DFT results

We ran DFT (r2SCAN) on B1 ScS (remark: without LO-TO splitting) and found that its highest zone-center phonon frequency is 316 cm-1.
When GaTaO4 (space group Pnc2) is calculated with HISS, the computed band gap is 5.96 eV. Measurements on GaTaO4 (P2/c) find a band gap of 4.61 eV (powder, diffuse reflectance).
We ran r²SCAN+D3(BJ) on V2Ga (space group I4/mmm, #139) (with the lattice vectors of V2Al) and found that its density of states within about 0.2 eV of the Fermi level is 0.785 states/eV per atom, its mean Fermi velocity is 3.084 10⁵ m/s, its Drude plasma energy (mean over directions) is 4.122 eV, its Drude plasma energy (in the basal plane) is 4.823 eV, its resistivity times mean free path, ρλ (mean over directions) is 10.34 10⁻¹⁶ Ω m² and its resistivity times mean free path, ρλ (in the basal plane) is 7.503 10⁻¹⁶ Ω m².
When Rb2AuI (space group R-3m, #166) is calculated with GAM, the static dielectric constant is 5.7.
When ZrTiV4Mo6 (space group C2/m, #12) is calculated with hybrid DFT (HSE06), the volume is 15.0 Å³/atom.
We ran PET-OMat-S (machine-learned potential) on CuHgAl4 (space group P4/mmm, #123) and found that its volume is 18.3 Å³/atom.
We ran DFT (r2SCAN) on YAsTe (space group P4/nmm, #129) (with the lattice vectors of ScAsTe) and found that its density of states within about 0.2 eV of the Fermi level is 0.319 states/eV per atom.
When YInCu (space group I4mm) is calculated with r²SCAN+SOC, the density of states within about 0.2 eV of the Fermi level is 0.566 states/eV per atom and the mean Fermi velocity is 5.307 10⁵ m/s.
We ran HSE06+BSE on HfZrO4 (space group Pmn2_1, #31) ([100] axis strained uniaxially by +3%) and found that its refractive index at 589 nm with excitons is 2.417.
We ran optB86b-vdW on Mg2ZnO3 (space group Immm) (-0.8% uniaxial strain along [001]) and found that its computed band gap is 3.03 eV.
When ScSI (space group R-3m, #166) (with the lattice vectors of YSI) is calculated with HSE06+D3(BJ), the computed smallest direct gap is 3.158 eV.
We ran DFT (r2SCAN) on Fe2Ga2S5 (space group P-3m1, #164) (remark: not the ground state) and found that its largest spin moment on one atom is 3.480 μB.
We ran PET-OMAD-S (machine-learned potential) on Pb7Sn3 (space group C2/m, #12) ((001) plane strained biaxially by +1%) and found that its energy relative to the unstrained cell is 0.697 meV/atom and its mean in-plane stress, positive in tension is 0.373 GPa.
When KScS2 (space group R-3m, #166) is calculated with DD-r²SCANH, the computed smallest direct gap is 4.150 eV.
When Cs2CaCl2I2 (space group I4/mmm, #139) is calculated with B3PW91, the computed band gap is 5.82 eV.
We ran MACE-MPA-0 (machine-learned potential) on TaPt5 (space group C2/m, #12) ((001) plane strained biaxially by +3%) (remark: without LO-TO splitting) and found that its highest zone-center phonon frequency is 163 cm-1.
When Sr4InGa5Si2 (space group Imm2, #44) (with the lattice vectors of Ba4InGa5Si2) is calculated with DFT (r2SCAN), the mean distance to the nearest neighbour is 2.824 Å and the mean distance from the Sr site to its 12 nearest neighbours is 3.625 Å.
We ran DFT (r2SCAN) on Ti6CuSn2 (space group P-62m, #189) and found that its density of states within about 0.2 eV of the Fermi level is 0.984 states/eV per atom.
When BaRh2Cu3 (space group P6/mmm) is calculated with hybrid DFT (HSE06), the lowest optical phonon at the zone centre (negative if imaginary) is 74.58 cm⁻¹.
We ran DFT (r2SCAN) on stannite Cu2MnSnSe4 (space group I-42m, #121) ((001) plane strained biaxially by +1%) and found that its computed band gap is 0.00 eV. Measurements on unstrained Cu2MnSnSe4 (kesterite, I-4) find a band gap of 0.88 eV (direct).
When CuAl2-type CuIn2 is calculated with DFT (r2SCAN), the formation energy is -0.02 eV/atom.
When AgInTe2 (space group I-42m, #121) ((110) plane strained biaxially by +0.5%) is calculated with DD-r²SCANH, the computed smallest direct gap is 1.955 eV. As measured, unstrained AgInTe2 (I-42d) has a smallest direct gap of 1.12 eV (300 K, absorption).
When HfPd5Al (space group P4/mmm, #123) is calculated with M11-L, the density of states within about 0.2 eV of the Fermi level is 0.175 states/eV per atom.
We ran DFT (PBEsol) on In2Al3Sb5 (space group I-4m2, #119) (remark: doubtful) and found that its static dielectric constant is 17.1.